DFT results

Within SevenNet-0+D3(BJ) (machine-learned potential), ZnSiSb2 (space group I-42d) is found to have a G$_{VRH}$ of 8.44 GPa, a Hill-averaged Young's modulus of 24.16 GPa, a second-order elastic constant C$_{11}$ of 76.07 GPa, a second-order elastic constant C$_{12}$ of 64.23 GPa, a second-order elastic constant C$_{13}$ of 54.27 GPa and a second-order elastic constant C$_{33}$ of 55.65 GPa.
Within PBEsol, MnRh (space group Pm-3m) (+2.4% biaxial strain in the (110) plane, other dimensions held) is found to have a lowest optical phonon frequency at Γ (imaginary shown as negative) of 198.6 cm^-1.
Within HSE06, InGa3Sb3As (space group Pmm2) (+1.5% uniaxial strain along [100]) is found to have a calculated band gap E$_g$ of 0.27 eV.
S$_4$Se$_2$VZr$_2$ (space group C2/m, #12) was studied in HSE12s, where its largest local spin magnetic moment μ$_{spin}$ equals 1.142 Bohr magnetons.
PbSrTe$_2$ (space group R$\bar{3}$m, #166) was studied in LDA (remark: doubtful: it includes the strain energy of another functional's geometry), where its enthalpy of formation equals -1.01 eV/atom.
BaSr3Mg2As4 (space group Cm) (-0.75% uniaxial strain along [001]) was studied in PBEsol, where its strain energy E$_s$ equals 0.224 meV per atom and its uniaxial tensile stress (negative in compression) equals -0.328 GPa.
Within r2SCAN, ordered Mg$_{0.75}$Zn$_{0.25}$O (space group P4/nmm, #129) (-1.5% (001) biaxial strain) is found to have a lattice thermal conductivity (κ$_{xx}$ + κ$_{yy}$ + κ$_{zz}$)/3 at 300 K of 22.89 W/(m K), a phonon thermal conductivity perpendicular to the c-axis at 300 K of 26.48 W/(m K), a lattice contribution to the c-axis thermal conductivity at 300 K of 15.71 W/(m K) and a lattice thermal conductivity (κ$_{xx}$ + κ$_{yy}$ + κ$_{zz}$)/3 at 300 K with one isotope per element of 24.04 W/(m K).
When unstrained CsI3Pb (Pnma) is measured, the volume is 44.51 Å³/atom (295 K, diffraction). Within r²SCAN+rVV10, gamma-CsI$_3$Pb (uniaxially strained by -1.6% along [100]) is found to have a volume of 44.2 Å^3/atom.